Computed values

Crystal; Symmetry; Case; Method; Remark; Result; measured
BAs; P63/mmc; -; LDA; without LO-TO splitting; maximum zone-center phonon frequency (no LO-TO splitting) 847 1/cm; BAs (zinc blende, F-43m): highest zone-centre phonon 698 cm⁻¹ (single crystal, 294 K, Raman spectroscopy)
cubic strontium difluoride; -; -1.5% biaxial strain in the (001) plane; GGA-PBEsol; without LO-TO splitting; maximum zone-center phonon frequency (no LO-TO splitting) 299 1/cm; unstrained SrF2 (fluorite, Fm-3m): highest zone-centre phonon 383 cm⁻¹ (300 K)
Ba3Ga3Si2NbO14; P321; +5.4% shear strain between [1-100] and [0001]; GGA-PBEsol; -; "average nearest-neighbour interatomic distance 1.856 Å; shortest Si nearest-neighbour distance 1.605 Å; longest Si–neighbour distance in the first coordination sphere 1.661 Å"; -
ZrTi2HfO8; Pmm2, No. 25; +5.4% shear strain between [010] and [001]; GGA-PBEsol; -; electron band mass 0.74 m₀; -
AgI (silver monoiodide); F-43m, No. 216; started as I-4m2; LDA; -; total energy per atom referenced to the wurtzite (B4) structure -0.10 meV per atom; -
IrCu; P-3m1, No. 164; -; GGA-PBEsol; -; cell volume per atom 13.1 Å³ per atom; -
fcc iridium; -; -; r²SCAN; -; "D(E) averaged from about 0.2 eV below to about 0.2 eV above E_F 0.882 states/eV per atom; mean Fermi speed 8.176 10⁵ m/s"; -
Al2CuPt; P2/m, No. 10; -; LDA; -; cell volume per atom 13.6 Å³ per atom; -
ZrHfSeS3O2; -; free-standing 2D crystal, +1% biaxial strain in its plane; GGA-PBEsol; doubtful; ionization potential 5.28 eV; -
SnBaO2S; P4/mmm, No. 123; -; PBE+D3(BJ); -; cell volume per atom 18.1 Å³ per atom; -
Co3Fe4YO12; Im-3, No. 204; -; r²SCAN; -; maximum site-projected spin moment 4.060 Bohr magnetons; -
L10 FeNi; P4/mmm; +1% biaxial strain in the (001) plane; PW91; -; net magnetization 1.62 Bohr magnetons per atom; unstrained FeNi (alloy, Fm-3m): saturation moment per atom 1.64 μB (magnetic induction)
CoBr2 (cobaltous bromide); -; free-standing 2D crystal, +0.8% uniaxial strain along a shortest lattice vector; revPBE; -; ionization potential 5.69 eV; -
Pb2HfTiO6; P4mm; -; revPBE; doubtful: it includes the strain energy of another functional's geometry; energy difference ΔE with respect to the P4/mmm phase -35.47 meV per atom; -
rock salt vanadium monohydride; -; -; r²SCAN; -; heat of formation -0.19 eV/atom; -
orthorhombic tridymite (silicon(IV) oxide); C222_1, No. 20; -; r²SCAN; doubtful; orientationally averaged effective hole mass (harmonic average) 2.694 m₀; -
Ga3AlSb4; P3m1, No. 156; at 4 GPa; GGA-PBE; -; "lattice parameter along the a axis 4.278 Å; c 14.09 Å; ρ 5.377 g/cc; average nearest-neighbour interatomic distance 2.625 Å; shortest Ga nearest-neighbour distance 2.623 Å; longest Ga–neighbour distance in the first coordination sphere 2.633 Å"; -
Nb2O5 (diniobium pentoxide); Pmmn, No. 59; -; SevenNet-l3i5+D3(BJ) (machine-learned potential); -; heat of formation -2.50 eV/atom; Nb2O5 (phase not stated): formation enthalpy -463.2 kcal/mol, or -2.869 eV/atom (298 K)
Sr2TiSnO6; P4/mmm; -; mBJ; -; calculated E_g (direct) 3.288 eV; -
BiAs (bismuth arsenide); P6_3mc, No. 186; -; r2SCAN+D3(BJ); doubtful: it includes the strain energy of another functional's geometry; heat of formation 0.14 eV/atom; -
WS3 (tungsten(VI) sulfide); Pm-3m, No. 221; -; GFN1-xTB (tight binding); without LO-TO splitting; maximum zone-center phonon frequency (no LO-TO splitting) 425 1/cm; -
AlInP2; P3m1, No. 156; -; PBE0@PBE; -; calculated E_g (direct) 2.915 eV; Al0.5In0.5P (alloy, F-43m): smallest direct gap 2.61 eV (film, 6e+17 carriers per cm³, p-type cladding layer in laser structure, photoreflectance)
HgCdSe2; R3m, No. 160; -3% biaxial strain in the (0001) plane, other dimensions held; LDA; -; "E_strain 22.89 meV per atom; direction-averaged in-plane stress σ_ip (positive for tension) -4.632 GPa"; -
BaSrTi2O6 (BST 50/50); P4/mmm, No. 123; +2.25% shear strain between [110] and [001]; GGA-PBE; doubtful; orientationally averaged effective hole mass (harmonic average) 1.207 m₀; -
InAlAsP; Pmm2; -2% uniaxial strain along [100]; LAK; -; calculated energy gap 1.64 eV; -
Nb3B4; Immm, No. 71; -3% biaxial strain in the (001) plane; PET-OMAD-S (machine-learned potential); -; "E_strain 32.67 meV per atom; direction-averaged in-plane stress σ_ip (positive for tension) -17.84 GPa"; -
Mg5S2Se2Te; I-4m2, No. 119; -; GGA-PBE; -; "ρ 2.943 g/cc; average nearest-neighbour interatomic distance 2.561 Å; lattice parameter along the a axis 4.247 Å; c 29.48 Å; Mg-site bond length averaged over the 4 nearest neighbours 2.589 Å"; -
PbSiCSn; R3m, No. 160; on the lattice of GeSiCSn; LAK; -; D(E) averaged from about 0.2 eV below to about 0.2 eV above E_F 0.261 states/eV per atom; -
TaC (tantalum(IV) carbide); P6_3/mmc, No. 194; -; GGA-PBEsol; -; "D(E) averaged from about 0.2 eV below to about 0.2 eV above E_F 0.423 states/eV per atom; mean Fermi speed 6.329 10⁵ m/s"; -
CoRuSi4; R-3m, No. 166; at 5 GPa; GGA-PBEsol; -; D(E) averaged from about 0.2 eV below to about 0.2 eV above E_F 0.345 states/eV per atom; -
MoW3O12; P4mm, No. 99; +1.5% biaxial strain in the (001) plane, other dimensions held; GGA-PBEsol; -; direction-averaged in-plane stress σ_ip (positive for tension) 7.651 GPa; -
Hf3Ge2; P4/mbm; -; MS2; -; D(E) averaged from about 0.2 eV below to about 0.2 eV above E_F 0.685 states/eV per atom; -